MoWSe₄ (#59), 2D sheet, 2 layers by optB88-vdW -> electron affinity 4.01 eV
GaInN₂(112̄0) slab (#156), 8.4 Å film by PBE+D3(BJ) -> electron affinity 4.60 eV
AlGaP₂(112̄0) slab (#156), 9.6 Å film by LDA -> electron affinity 4.21 eV
Ge₂BiSbTe₅(010) slab (#8), 9.3 Å film by PBEsol -> electron affinity 4.59 eV
Zr₂HfSe₆, 2D sheet by PBEsol -> electron affinity 5.15 eV
Al₄InP₃As₂(100) slab (#44), 4.0 Å film by LDA -> electron affinity 3.91 eV
Cd2PCl (P3m1), (11-20) surface, 8.6 Å film by r2SCAN -> electron affinity 4.28 eV
α-tin selenide (#62), 2D sheet, 4 layers by rev-vdW-DF2 -> electron affinity 3.87 eV [experiment: SnSe (orthorhombic (GeS-type, Pnma)): electron affinity 4.03 eV ((100) face, photoemission plus optical absorption)]
antimony selenide (#62), 2D sheet, 2 layers by LDA -> electron affinity 4.49 eV [experiment: Sb2Se3 (Pnma): electron affinity 4.15 eV]
PdSeS(010) slab (#29), 11.7 Å film by PBEsol -> electron affinity 4.42 eV
cesium magnesium chloride(101̄0) slab (#194), 12.5 Å film by LDA -> electron affinity 0.75 eV
Mg₆SiSn₂(001) slab (#71), 14.0 Å film by PBEsol -> electron affinity 3.80 eV
B₂NP(112̄0) slab (#160), 5.8 Å film by vdW-DF -> electron affinity 4.22 eV
GaIn₃Sb₄(010) slab (#8), 4.6 Å film by PBE -> electron affinity 3.82 eV
Cd₂BaP₂(101̄1) slab (#164), 6.9 Å film by PBE -> electron affinity 2.58 eV
rhombohedral antimony(112̄0) slab, 6.6 Å film by r2SCAN -> electron affinity 4.43 eV